[r2SCAN] V5Ni (Cmmm, #65), at 1.5 GPa: cell length a = 2.990 Å, b = 12.13 Å, unit cell dimension c = 4.172 Å, theoretical density = 6.877 g/cm^3, mean NN distance = 2.500 Å, shortest center-to-vertex distance in the Ni coordination polyhedron = 2.500 Å
[r2SCAN] 2H-elemental silicon, +1% uniaxial strain along [0001]: cell length a = 3.824 Å, unit cell dimension c = 6.399 Å, theoretical density = 2.301 g/cm^3, mean NN distance = 2.354 Å, shortest center-to-vertex distance in the Si coordination polyhedron = 2.354 Å, longest Si bond length in the first coordination shell = 2.385 Å [experiment: unstrained Si (Si(IV), hexagonal hP4, P63/mmc): a = 3.8, c = 6.28 Å (293 K, metastable phase); unstrained Si (amorphous): density = 2.3 g/cm³ (298 K)]
[N12-SX] GaAl3N4 (R3m, #160), at 8 GPa: calculated minimum vertical band gap = 4.902 eV [experiment: GaAl3N4 (alloy, P63mc): band gap = 5.2 eV (film, doped, 295 K, photoluminescence)]
[r2SCAN+D3(BJ)] Cs4Li4Te3S (I4mm): calculated bandgap energy = 2.66 eV
[PBEsol] GaAlB2N4 (Amm2, #38), -1.6% biaxial strain in the (001) plane: lowest q = 0 optical phonon frequency ν_opt (minus sign if imaginary) = 193.1 1/cm, average lattice thermal conductivity at room temperature = 99.87 W/mK, orientation-averaged phonon thermal conductivity at room temperature for isotopically pure material = 107.8 W/mK
[LDA (VWN)] BaHfBi2 (R-3m), -2% biaxial strain in the (0001) plane: electronic DOS in a window of about ±0.2 eV centered on the Fermi energy = 0.257 states/eV per atom, mean Fermi velocity ⟨vF⟩ = 5.876 10⁵ m/s
[r2SCAN] CaCd2GaAl (C2): atomic volume = 22.3 A^3/atom
[r2SCAN] In4NSb3 (P3m1, #156): lowest q = 0 optical phonon frequency ν_opt (minus sign if imaginary) = 25.33 1/cm
[PET-MAD-S 1.6 (machine-learned potential)] Ti4Al3 (P6/mmm, #191): lowest q = 0 optical phonon frequency ν_opt (minus sign if imaginary) = 154.7 1/cm
[r2SCAN] BaMg3O4 (Pm-3m) (remark: doubtful: the cell and its end members may not have kept one structure): E_mix (ref. MgO and BaO, both Fm-3m) = 727.5 meV atom⁻¹
[MACE-MPA-0 (machine-learned potential)] scandium orthoaluminate (P21/m, #11): VRH shear modulus G = 72.16 GPa, Young's modulus (Voigt–Reuss–Hill average) = 184.9 GPa, Poisson's ratio from the Hill-averaged bulk and shear moduli = 0.281, vL (polycrystal) = 8.519 km s⁻¹, polycrystalline transverse sound velocity = 4.699 km s⁻¹, elastic Debye temperature θD = 677.4 K [experiment: ScAlO3 (perovskite, Pnma): shear modulus = 140 GPa (isotropic aggregate), longitudinal speed of sound = 10.08 km/s (isotropic aggregate), transverse speed of sound = 5.72 km/s (isotropic aggregate value)]
[PBEsol] Sc2VMoGa2 (P-4m2): lowest q = 0 optical phonon frequency ν_opt (minus sign if imaginary) = 107.8 1/cm
[HSE06] potassium hexafluororuthenate(V) (R-3, #148): largest on-site spin moment = 1.899 Bohr magnetons
[HSE06] Cs2NaCdF6 (Fm-3m, #225), at 4 GPa: atomic volume = 16.7 A^3/atom
[r2SCAN] SrSb2Sc2O7 (R32, #155): static dielectric constant ε0 = 8.2
[rVV10] TiZr2S2Se4 (C2/m, #12), +1.5% biaxial strain in the (010) plane: atomic volume = 24.5 A^3/atom